DFT results

Compound	Space group	Case	Theory	Remark	Result	experiment
LaBiSe	I4/mmm, No. 139	-	r2SCAN+rVV10	-	enthalpy of formation -1.66 eV per atom	-
RaSrPt$_2$	P$\bar{6}$m2, No. 187	-	r2SCAN	-	enthalpy of formation -0.80 eV per atom	-
Hf$_2$TiSb$_3$	R$\bar{3}$m, No. 166	-	r2SCAN+rVV10	-	enthalpy of formation -0.56 eV per atom	-
Ce$_2$N$_2$Te	I4/mmm, No. 139	-	r2SCAN	-	average volume per atom 20.4 Å³ per atom	-
TlI	Fm-3m	-	HSE06	-	calculated band gap 2.59 eV	TlI (Cmcm): band gap = 2.8 eV
Sc3Ru3GeAs2	P-62m	-	r2SCAN	-	enthalpy of formation -1.05 eV per atom	-
Li3InTe2I2	R-3m	-	r2SCAN+rVV10	-	lowest optic-mode frequency ω$_{opt}$,min 34 cm^-1; highest optical phonon frequency for q → 0 including the nonanalytic term 308 cm^-1	-
Na$_2$Be(N$_3$)N	P2$_1$/c, No. 14	-	r2SCAN	-	calculated smallest direct gap 0.95 eV	-
Cs$_2$LiNbO$_4$	Cmc2$_1$, No. 36	-	r2SCAN	-	net magnetic moment μ 0.00 μB/atom	-
KLi2BO3	Amm2	-	PBEsol	-	calculated density 1.81 g/cc	KLi2BO3 (Pnma): density = 2.25 g/cm³ (single crystal, calculated from the measured cell, X-ray diffraction)
SrPdSb	P$\bar{6}$m2, No. 187	-	r2SCAN	-	electrical resistivity due to phonon scattering at 300 K in the direction of highest conductivity, calculated with r²SCAN 15.40 μΩ-cm; ratio of the largest to the smallest principal resistivity calculated with r2SCAN 5.46; phonon-limited resistivity at 77 K from the Ziman formula (r2SCAN) 4.49 μΩ-cm; r2SCAN relative temperature coefficient of the electron-phonon resistivity, d(ln ρ)/dT, at 300 K 0.34 % per K; Drude momentum relaxation time at T = 300 K calculated with r²SCAN 10.5 fs; r2SCAN plasma frequency 4.68 eV	-
Y$_3$Sc$_3$OsTe$_2$	P$\bar{6}$2m, No. 189	-	r2SCAN	-	net magnetic moment μ 0.00 μB/atom	-
ilmenite-type TiSnO$_3$	R$\bar{3}$, No. 148	-	r2SCAN+rVV10	-	hole effective mass in the heaviest direction 0.66 mₑ; energy separation between the highest and second-highest valence bands at the VBM k-point 2.55 eV; closest approach in energy of the next band to the lowest conduction band in the vicinity of the CBM 0.07 eV; smallest energy separation to the next band among states near the valence band maximum 2.44 eV; average in-plane hole effective mass 0.39 mₑ	-
double perovskite Pb$_2$ScSbO$_6$	-	-	r2SCAN	-	electron effective mass m* 0.32 mₑ	-
SbPSe$_3$	P3, No. 143	gap: HSE06, wavelength: 589, thickness: 50	r2SCAN with independent particles and HSE06's gap, where absorption reaches 1 per μm	by direct transitions alone, 0.11 eV above the indirect gap	threshold energy hν for an absorption coefficient of 1 per micron 1.48 eV	-
CuBe$_2$AlTe$_4$	I$\bar{4}$, No. 82	-	r2SCAN+rVV10	-	lowest optical phonon frequency at Γ 75 cm^-1; highest optical phonon frequency for q → 0 including the nonanalytic term 483 cm^-1	-
NaMgP	Pnma, No. 62	-	r2SCAN	-	enthalpy of formation -0.76 eV per atom	-
NaPtH3	Pm-3m	-	PBEsol	-	line resistivity at 8 nm linewidth and 300 K (square cross-section) 4.0 μΩ-cm	-
Hg$_3$Nb$_2$O$_2$F$_8$	Cm, No. 8	-	r2SCAN+rVV10 with independent particles and HSE06's gap, at long wavelengths	-	IPA birefringence Δn(0) in the static limit 1.013; long-wavelength refractive index (IPA) 2.19	-
LiSn	Imma, No. 74	-	r2SCAN	-	average volume per atom 20.7 Å³ per atom	LiSn (P2/m): volume = 20.53 Å³/atom (diffraction)
Na$_2$MgF$_4$	I4/mmm, No. 139	-	r2SCAN	-	net magnetic moment μ 0.00 μB/atom	-
Hg$_2$Te$_2$SO$_8$	C2/c, No. 15	-	HSE06	-	enthalpy of formation -0.94 eV per atom	-
rock-salt NaF	Fm-3m	-	r2SCAN+rVV10	-	calculated band gap 7.29 eV	band gap = 12.0 eV (NaCl structure, approximate value)
Zr$_2$Pd$_2$GaBi	I$\bar{4}$2d, No. 122	-	r2SCAN	-	enthalpy of formation -0.72 eV per atom	-